We ran HSE12 on Hf3WO8 in Immm and found that its cell volume per atom is 12.3 Å^3/atom. As measured, FePt (P4/mmm) has a volume of 13.80 Å³/atom (diffraction). We ran HSE06 on L10 FePt in P4/mmm and found that its cell volume per atom is 14.2 Å^3/atom. We ran MACE-MPA-0 (machine-learned potential) on LiTlS in P3m1 and found that its cell volume per atom is 24.8 Å^3/atom. When Na2MgHfTe4 in P2/m is calculated with LDA, the cell volume per atom is 27.1 Å^3/atom. When AuAlSe2 in R-3m is calculated with AM05, the cell volume per atom is 23.1 Å^3/atom. When unstrained VPt3 (I4/mmm) is measured, the volume is 14.36 Å³/atom (diffraction). We ran HSE06 on D022 VPt3 in I4/mmm (-0.75% [110] uniaxial strain) and found that its cell volume per atom is 14.8 Å^3/atom. When InSiS3 in P-31m (+0.5% isotropic strain within the (0001) plane) is calculated with r2SCAN+D4, the cell volume per atom is 22.2 Å^3/atom. Experiment gives CaAuP (P63/mmc) a volume of 20.47 Å³/atom (diffraction). We ran HSE06 on CaAuP in P63/mmc and found that its cell volume per atom is 20.9 Å^3/atom.